{"formula": "Ni3Nb", "sg": "P6_3/mmc", "experimental value": "Ni3Nb (Pmmn): volume 12.44 Å³/atom (diffraction)", "xc": "r²SCAN", "average volume per atom [A^3/atom]": 12}
{"formula": "Sr2Sc2O5", "sg": "C2/m", "xc": "SevenNet-0 (machine-learned potential)", "average volume per atom [A^3/atom]": 15}
{"formula": "SiSn", "sg": "Cm", "xc": "BEEF-vdW", "average volume per atom [A^3/atom]": 28}
{"formula": "Sn3ZnPb2S6", "sg": "C2/m", "xc": "SevenNet-l3i5 (machine-learned potential)", "average volume per atom [A^3/atom]": 25}
{"formula": "Ga2CuAuO4", "sg": "P-6m2", "case": "at 16 gigapascals", "xc": "r²SCAN", "average volume per atom [A^3/atom]": 11}
{"formula": "In3BP4", "sg": "Pmm2", "xc": "GFN1-xTB (tight binding)", "average volume per atom [A^3/atom]": 22}
{"formula": "CaBa2B2Se6", "sg": "C2/m", "xc": "r²SCAN", "average volume per atom [A^3/atom]": 28}
{"formula": "ZnCdMg2O4", "sg": "R-3m", "case": "at 15 gigapascals", "xc": "PBEsol", "average volume per atom [A^3/atom]": 10}
{"formula": "AlRh2Mo", "sg": "P4/mmm", "xc": "SCAN+rVV10", "average volume per atom [A^3/atom]": 14}
{"formula": "Ti2AuB2", "sg": "Cmmm", "xc": "HISS+SOC", "average volume per atom [A^3/atom]": 12}
{"formula": "HfBa6O8", "sg": "Fm-3m", "xc": "LDA", "average volume per atom [A^3/atom]": 20}
{"formula": "stannite CdCu2GeSe4", "sg": "I-42m", "case": "+1.6% uniaxial strain parallel to [100]", "xc": "HSE12s", "average volume per atom [A^3/atom]": 24}